DFT results

Q: What does PW91 give for ZrTiPt<sub>2</sub>Si<sub>4</sub> in Pm, #6 ((010) in-plane biaxial strain of +1.5%)?
A: The DOS near E<sub>F</sub> (about ±0.2 eV) is 0.362 states/eV per atom.

Q: What does PW91 give for hexagonal close-packed Ni ((11-20) in-plane biaxial strain of -2.4%)?
A: The DOS near E<sub>F</sub> (about ±0.2 eV) is 2.022 states/eV per atom, the average Fermi velocity is 2.065 10⁵ m/s, the spin polarization near E<sub>F</sub> is -83.66 %, the maximum site-projected spin moment is 0.647 μB, the total energy per atom referenced to zero strain is 13.71 meV atom⁻¹ and the half-trace of the in-plane stress tensor (compression negative) is -7.742 GPa.
In the lab, unstrained Ni (Fm-3m) shows an ordered moment of 0.6 μB (for Ni, reduced to saturation at 0 K).

Q: What does WC give for B2 ScRu (-3.6% [001] uniaxial strain)?
A: The DOS near E<sub>F</sub> (about ±0.2 eV) is 0.878 states/eV per atom, the average Fermi velocity is 5.295 10⁵ m/s, the total energy per atom referenced to zero strain is 14.83 meV atom⁻¹ and the uniaxial stress (+ tensile, − compressive) is -8.491 GPa.

Task: estimate the DFT-PBE result for WC-type WN.
Answer: DOS near E<sub>F</sub> (about ±0.2 eV) 0.517 states/eV per atom and average Fermi velocity 6.999 10⁵ m/s

Task: estimate the DFT (r2SCAN) result for AlBP<sub>2</sub> in P-3m1, #164 (pressure: 4 GPa).
Answer: DOS near E<sub>F</sub> (about ±0.2 eV) 0.273 states/eV per atom

Q: What does DFT-PBE give for HfTi<sub>3</sub>Si<sub>2</sub>Ge<sub>2</sub> in Pm, #6 (pressure: 6 GPa)?
A: The DOS near E<sub>F</sub> (about ±0.2 eV) is 0.269 states/eV per atom.

Q: What does WC give for BiInO2Te in I4mm?
A: The DOS near E<sub>F</sub> (about ±0.2 eV) is 0.201 states/eV per atom.

Task: estimate the DFT-PBE result for PbSiCSn in Pmm2.
Answer: DOS near E<sub>F</sub> (about ±0.2 eV) 0.293 states/eV per atom

Q: What does DFT-PBE give for tetragonal MoGe<sub>2</sub> (pressure: 3 GPa)?
A: The DOS near E<sub>F</sub> (about ±0.2 eV) is 0.258 states/eV per atom and the average Fermi velocity is 3.945 10⁵ m/s.

Task: estimate the DFT (r2SCAN) result for TaNbRu6 in P4/mmm (+1.5% uniaxial strain along [100], other dimensions held).
Answer: DOS near E<sub>F</sub> (about ±0.2 eV) 1.125 states/eV per atom and uniaxial stress (+ tensile, − compressive) 6.004 GPa

Q: What does vdW-DF-cx give for In2PSb in R3m (-1.5% uniaxial strain along [0001])?
A: The DOS near E<sub>F</sub> (about ±0.2 eV) is 0.047 states/eV per atom, the total energy per atom referenced to zero strain is 1.661 meV atom⁻¹ and the uniaxial stress (+ tensile, − compressive) is -1.168 GPa.

Q: What does DFT (LDA) give for alpha-Sn?
A: The DOS near E<sub>F</sub> (about ±0.2 eV) is 0.029 states/eV per atom, the polycrystalline shear modulus in the Voigt-Reuss-Hill approximation is 27.79 GPa, the E<sub>VRH</sub> is 69.32 GPa, the elastic stiffness constant C<sub>11</sub> is 72.28 GPa, the elastic stiffness constant C<sub>12</sub> is 32.37 GPa and the elastic stiffness constant C<sub>44</sub> is 34.70 GPa.
In the lab, it shows a C11 of 69 GPa (inelastic neutron scattering), a C12 of 29 GPa (diamond) and a C44 of 36.2 GPa (gray tin). In the lab, Sn (I41/amd) shows a Young's modulus of 44.3 GPa (298 K, commercially pure). In the lab, Sn (β (tetragonal), I41/amd) shows a shear modulus of 20.6 GPa.

Task: estimate the RPBE result for FeCoNi<sub>2</sub>B<sub>4</sub> in Pm, #6 (-3.6% [100] uniaxial strain).
Answer: DOS near E<sub>F</sub> (about ±0.2 eV) 0.401 states/eV per atom

Q: What does LAK give for CoMnAs<sub>2</sub> in Pmn2<sub>1</sub>, #31 (pressure: 8 GPa)?
A: The DOS near E<sub>F</sub> (about ±0.2 eV) is 0.391 states/eV per atom, the spin polarization near E<sub>F</sub> is 19.26 % and the maximum site-projected spin moment is 3.114 μB.

Q: What does RPBE give for ordered Ta<sub>0.5</sub>Nb<sub>0.5</sub>C in P-6m2, #187?
A: The DOS near E<sub>F</sub> (about ±0.2 eV) is 0.398 states/eV per atom and the average Fermi velocity is 4.364 10⁵ m/s.

Task: estimate the vdW-DF-cx result for NiAg<sub>2</sub>Cu<sub>4</sub> in I4mm, #107.
Answer: DOS near E<sub>F</sub> (about ±0.2 eV) 0.344 states/eV per atom